bcc Ta, at 2 GPa by DFT (PBE) -> incompressibility 205 GPa [observed: Ta (Im-3m) at ambient pressure: bulk modulus = 196.3 GPa]
GeIn3SbSe7 in P3m1 by rVV10 -> formation enthalpy -0.39 eV per atom
NbMo2Si6 in C222 by rev-vdW-DF2 (remark: doubtful: it includes the strain energy of another functional's geometry) -> formation enthalpy -0.46 eV per atom
Sn₈C₇Ge in P3m1, No. 156 by DFT-LDA -> formation enthalpy 0.83 eV per atom
TiPtSe₄ (titanium platinum selenide) in P2/m, No. 10 by DFT (r2SCAN) (remark: doubtful) -> DOS within ~0.2 eV of EF 0.145 states/eV per atom
Al2InGa3As6 in P31m, -0.8% biaxial strain in the (0001) plane by MACE-MPA-0 (machine-learned potential) (remark: without LO-TO splitting) -> highest-frequency Γ mode without LO–TO splitting 346 cm-1
fluorite-type NiSi₂, +1.5% biaxial strain in the (001) plane, other dimensions held by DFT-LDA -> DOS within ~0.2 eV of EF 0.309 states/eV per atom, mean Fermi speed 6.978 10⁵ m/s, strain energy Es 6.185 meV/atom, ⟨σ∥⟩ (tension positive) 4.903 GPa
RuTiS4 in Cmmm, at 2.5 GPa by DFT (PBEsol) -> lattice parameter a 7.779 Å, length of lattice vector b 7.829 Å, unit-cell parameter c 3.463 Å, calculated density 4.364 g cm⁻³, mean nearest-neighbor separation 2.313 Å, minimum first-shell coordination distance d_min of Ru 2.291 Å
2H-SnS₂, +1% biaxial strain in the (0001) plane by PBE+D3(BJ) -> ε(0) 15.9 [observed: unstrained SnS2 (P-3m1): static permittivity = 17.8 (in the basal plane, infrared reflectivity)]
GaAl₃Ta₂Sc₂Si₄ in C2, No. 5, -1% biaxial strain in the (001) plane by DFT (r2SCAN) -> DOS within ~0.4 eV of EF 0.588 states/eV per atom
Co₂LaGeSi in I4mm, No. 107 by MACE-MPA-0 (machine-learned potential) -> incompressibility 110 GPa
HfSiO₄ in Cmmm, No. 65, -2.4% biaxial strain in the (100) plane by PET-MAD-S 1.6 (machine-learned potential) -> V/N 9.7 Å³/atom [observed: unstrained HfSiO4 (I41/amd): volume = 10.73 Å³/atom (diffraction)]
TiNbVN3 in Imm2, +1.5% biaxial strain in the (100) plane by DFT-LDA -> lattice parameter a 2.924 Å, length of lattice vector b 4.275 Å, unit-cell parameter c 9.091 Å, calculated density 6.831 g cm⁻³, mean nearest-neighbor separation 2.072 Å, minimum first-shell coordination distance d_min of Ti 2.034 Å
HfZrTi₂N₄ (hafnium zirconium titanium nitride) in Pmmm, No. 47 by DFT (r2SCAN) (remark: without LO-TO splitting) -> highest-frequency Γ mode without LO–TO splitting 617 cm-1
HfTi₄N₅ (hafnium titanium nitride) in I4/m, No. 87 by PET-OMat-S (machine-learned potential) -> C44 128.0 GPa, VRH Poisson's ratio 0.267, isotropic aggregate VP 7.955 km/s, shear sound speed (polycrystalline) 4.485 km/s, ΘD (elastic) 687.3 K
Na₃AgO (sodium silver oxide) in Pm3̄m, No. 221 by DFT (PBEsol) -> C44 17.67 GPa, VRH Poisson's ratio 0.240, isotropic aggregate VP 4.160 km/s, shear sound speed (polycrystalline) 2.433 km/s, ΘD (elastic) 298.4 K
Ga₇P₆As in R3m, No. 160 by GFN1-xTB (tight binding) -> lowest optical-branch frequency at the BZ center (negative for an imaginary mode) 36.90 cm-1
CuAu-I GaAlAs₂ by DFT (PBEsol) -> hole effective mass (harmonic mean over directions) 0.129 mₑ
pre-perovskite TiPbO₃ in I4/m, No. 87, -1.5% biaxial strain in the (001) plane by PET-OMat-S (machine-learned potential) -> V/N 15.0 Å³/atom [observed: unstrained TiPbO3 (I4/m): volume = 14.65 Å³/atom (293 K, diffraction)]
CdZn3S4 in P3m1, -1% biaxial strain in the (0001) plane by DFT (PBEsol) -> calculated energy band gap 1.49 eV [observed: Cd0.25Zn0.75S (alloy, P63mc): band gap = 3.2 eV (film, optical absorption)]
In6WO12 in R-3 by DFT (PBEsol) -> lattice parameter a 9.524 Å, unit-cell parameter c 8.953 Å, calculated density 7.542 g cm⁻³, mean nearest-neighbor separation 2.022 Å [observed: a = 9.472, c = 8.939 Å (diffraction)]
CeFeCoP₂ (cerium iron cobalt phosphide) in I4̄m2, No. 119 by PET-OMat-S (machine-learned potential) -> V/N 14.9 Å³/atom
Ga₂ScInO₆ (gallium scandium indium oxide) in R3, No. 146, -1% biaxial strain in the (0001) plane by DFT (PBEsol) -> lattice parameter a 5.134 Å, unit-cell parameter c 14.14 Å, calculated density 6.098 g cm⁻³, mean nearest-neighbor separation 1.966 Å, minimum first-shell coordination distance d_min of Ga 1.937 Å, maximum first-shell bond length around gallium 2.059 Å
WMo₃N₄ (tungsten molybdenum nitride) in P6̄m2, No. 187 by MACE-MPA-0 (machine-learned potential) -> shear modulus (VRH average) 210.5 GPa, Hill-averaged Young's modulus 542.7 GPa, C11 693.8 GPa, C12 308.3 GPa, C13 249.1 GPa, C33 870.8 GPa
rock-salt BaS in Fm-3m by DFT (PBEsol) -> average high-frequency dielectric constant 5.064 [observed: electronic permittivity = 4.5 (rock-salt)]
MnCo7 in P4/mmm, -2% biaxial strain in the (110) plane by DFT (PBE) -> DOS within ~0.2 eV of EF 1.236 states/eV per atom, spin polarisation in the vicinity of the Fermi level -64.65 %, largest single-site spin moment (m_max) 2.907 Bohr magnetons, strain energy Es 10.96 meV/atom, ⟨σ∥⟩ (tension positive) -8.156 GPa
YLu₃Ni₄Sb₄ (yttrium lutetium nickel antimonide) in P4̄3m, No. 215, at 12 GPa by DFT (PBEsol) -> lowest optical-branch frequency at the BZ center (negative for an imaginary mode) 96.37 cm-1
cubic CsCdCl3 in Pm-3m by PBEsol+D3 -> V/N 28.0 Å³/atom [observed: volume = 28.12 Å³/atom (diffraction)]
Ni by DFT-LDA -> magnetic moment per atom 0.62 Bohr magnetons per atom [observed: saturation moment per atom = 0.606 μB (fcc, 0 K)]
ZrMoP (zirconium molybdenum phosphide) in P6̄2m, No. 189, -1.6% biaxial strain in the (0001) plane by DFT (PBEsol) -> V/N 15.3 Å³/atom
antifluorite Rb₂S by DFT (PBE) -> V/N 40.1 Å³/atom [observed: volume = 37.31 Å³/atom (diffraction)]
Pt₂Si (platinum silicide) in I4/mmm, No. 139, at 2.5 GPa by DFT (PBE) -> ρλ perpendicular to the c-axis 17.42 10⁻¹⁶ Ω m², ρλ product along [001] 6.342 10⁻¹⁶ Ω m²